| Formula | Symmetry | Case | Theory | Formation energy per atom [eV per atom] | measured |
|---|---|---|---|---|---|
| Mg4AuBi2Sb3 | Pm | - | PBE | -0.10 | - |
| LiNiO₂ | Fd-3m, no. 227 | - | PBE | -1.29 | LiNiO2 (R-3m): formation enthalpy = -593.2 kJ/mol (powder, 298 K, high-temperature oxide melt drop solution calorimetry) |
| GeHgI₄ | - | isolated sheet | PBEsol | -0.51 | - |
| MgTe₂Zn | P3m1, no. 156 | - | PET-OMat-S (machine-learned potential) | -0.66 | - |